Calculated properties

In the lab, unstrained PbTe (Fm-3m) shows a highest zone-centre phonon of 31.7 cm⁻¹ (a transverse optical mode, at 300 K). rock-salt PbTe (Fm-3m) (+1% uniaxial strain along [001]) was studied in DFT (PBE) (remark: without LO-TO splitting), where its highest phonon wavenumber at q = 0 (without LO–TO splitting) equals 26 cm^-1.